Calculated properties

Calculations on NbCoBa3O7 (Aea2, no. 41) with PBE+U yield a net magnetic moment μ of 0.00 Bohr magnetons per atom. Calculations on CsMnPtF5 (Imma) with PBE+U yield a net magnetic moment μ of 0.00 Bohr magnetons per atom. With PW91, we obtain for RuLa2LiO6 (P21/c, no. 14) ((010) biaxial strain, ε = -2.25%) a net magnetic moment μ of 0.30 Bohr magnetons per atom. With WC, we obtain for a sheet of NiO a net magnetic moment μ of 0.55 Bohr magnetons per atom. When unstrained Fe0.5Ni0.5 (alloy, Fm-3m) is measured, the saturation moment per atom is 1.69 μB (experimental value quoted from Swartzendruber et al.). Calculations on FeNi (C2/m, no. 12) (under uniaxial strain of +1.6% in the [001] direction, other dimensions fixed) with WC yield a net magnetic moment μ of 1.63 Bohr magnetons per atom. With PBE, we obtain for MnFe4 (I4/mmm) (+2% biaxial strain in the (001) plane, other dimensions held) (remark: doubtful) a net magnetic moment μ of 1.37 Bohr magnetons per atom. Calculations on α-quartz-type FePO4 (P3121, no. 152) (-1.5% biaxial strain parallel to (11-20), zero out-of-plane strain) with PBEsol (remark: not the ground state) yield a net magnetic moment μ of 0.83 Bohr magnetons per atom. Calculations on alpha-FeSO4 (Cmcm) (-1.2% uniaxial strain along [100]) with HSE03 yield a net magnetic moment μ of 0.67 Bohr magnetons per atom. With revPBE, we obtain for ZnCoCs6Cl10 (I-42m, no. 121) (-1.6% uniaxial strain parallel to [110]) a net magnetic moment μ of 0.17 Bohr magnetons per atom. With r2SCAN, we obtain for Ba2Sr2V3O10 (Fmm2) a net magnetic moment μ of 0.18 Bohr magnetons per atom. With PBEsol, we obtain for Cu2TiPd (P4/mmm) a net magnetic moment μ of 0.28 Bohr magnetons per atom. With PBE, we obtain for Cr2OSe (P-4m2, no. 115) (ferromagnetic (100) sheets with alternating magnetization) a net magnetic moment μ of 0.00 Bohr magnetons per atom.